Simulation summary

(0 0 1)-oriented NaCl-type gadolinium monoantimonide surface, 12.2 Å slab
functional: LDA
net magnetic moment: 3.50 μB per atom

cubic Cr3Si (trichromium silicide) in Fm-3m
functional: vdW-DF-cx
net magnetic moment: 0.16 μB per atom

RuNi, (100) surface slab, ~8 Å thick ({111} of the parent cubic lattice), outermost Ni replaced by Co
functional: GGA-PBEsol
net magnetic moment: 0.47 μB per atom

L12 PtNi3 in Pm-3m, (111) surface, 8.4 Å film
functional: LDA
net magnetic moment: 0.58 μB per atom

VSnSe2S2, sheet
functional: LDA
net magnetic moment: 0.00 μB per atom

orthorhombic WVO4 in Cmmm
functional: GGA-PBE
net magnetic moment: 0.35 μB per atom

CoFe, (010) surface slab, thickness ≈ 10 Å, indexed as {110} in the underlying cubic cell
functional: GGA-PBE
net magnetic moment: 2.26 μB per atom

orthorhombic NbHf2VO8 in C222
functional: PBE+U
net magnetic moment: 0.17 μB per atom

rhombohedral GdY2Fe9 in R3m
functional: GGA-PBEsol
net magnetic moment: 1.98 μB per atom

CoNi2, (0001) surface slab, ~12 Å thick ({111} of the parent cubic lattice), outermost Ni replaced by Cu
functional: GGA-PBEsol
net magnetic moment: 0.74 μB per atom

(1 1 0)-oriented Heusler TiCo2Sn surface in Fm-3m, 4.2 Å slab
functional: LDA
net magnetic moment: 0.00 μB per atom

(1 0 0)-oriented monoclinic PdNi surface in C2/m, 4.3 Å slab
functional: LDA
net magnetic moment: 0.56 μB per atom

tetragonal Co2GaSn in P4/mmm
functional: GGA-PBE
net magnetic moment: 0.35 μB per atom

fcc cobalt metal
functional: LDA
net magnetic moment: 1.53 μB per atom
measured: saturation moment per atom = 1.7 μB (fcc, approximate value)

(0 0 1)-oriented monoclinic MoCrSiGe surface in P21, 4.8 Å slab
functional: GGA-PBEsol
net magnetic moment: 0.37 μB per atom

rhombohedral CdMnS2 in R3m
functional: GGA-PBE
remark: not the ground state
net magnetic moment: 1.25 μB per atom

TiCrSb2 in P-3m1, (11-20) surface, 4.0 Å film
functional: GGA-PBE
net magnetic moment: 0.81 μB per atom

(10-10)-oriented rhombohedral NiFe surface in R-3m, 5.0 Å slab
functional: GGA-PBEsol
net magnetic moment: 1.74 μB per atom

Co3Si2 in P-6m2, (11-20) surface, 5.6 Å film
functional: LDA
net magnetic moment: 0.26 μB per atom

(1 1 0)-oriented tetragonal Mn2NiAu surface in P4/mmm, 4.2 Å slab
functional: LDA
net magnetic moment: 2.17 μB per atom

Cr, (001) film, about 10 Å thick, with Fe for the outermost Cr
functional: WC
remark: doubtful
net magnetic moment: 0.50 μB per atom

calcite-type vanadium(III) borate
functional: SCAN
net magnetic moment: 0.40 μB per atom
measured: net moment = 0.362 μB/atom (from static magnetisation)

trigonal Co2Cu in P-3m1
functional: GGA-PBEsol
net magnetic moment: 1.06 μB per atom

rhombohedral MnTiI6 in R3, two-dimensional (2D) nanosheet, layer count 2
functional: GGA-PBE
net magnetic moment: 0.62 μB per atom